First-principles data

When trigonal Bi2ZrTi3P2 in P-3m1 (P3m1 configuration, 4% heteroatomic pairs) is calculated with r²SCAN (remark: doubtful: a label or description may not fit the structure that was computed), the density of states within about 0.4 eV of the Fermi level is 0.477 states/eV per atom and the energy relative to the P3m1 order with 27% unlike pairs is 2.582 meV/atom.
We ran PET-OMat-S (machine-learned potential) on hexagonal Ni3W in P63/mmc and found that its shear modulus (Hill average) is 89.09 GPa, its Young's modulus (Hill average) is 238.1 GPa, its elastic constant C11 is 388.0 GPa, its elastic constant C12 is 210.2 GPa, its elastic constant C13 is 148.2 GPa and its elastic constant C33 is 396.5 GPa.
When tetragonal ZrSi3C2Ge2 in P-4m2 is calculated with GGA-PBEsol, the density of states within about 0.2 eV of the Fermi level is 0.344 states/eV per atom.
We ran PET-OMAD-S+D3(BJ) (machine-learned potential) on α-CF4 in C2/c (at 1 GPa) and found that its volume is 12.2 Å³ per atom. Experimentally, CF4 (C2/c) at ambient pressure has a volume of 13.28 Å³/atom (diffraction).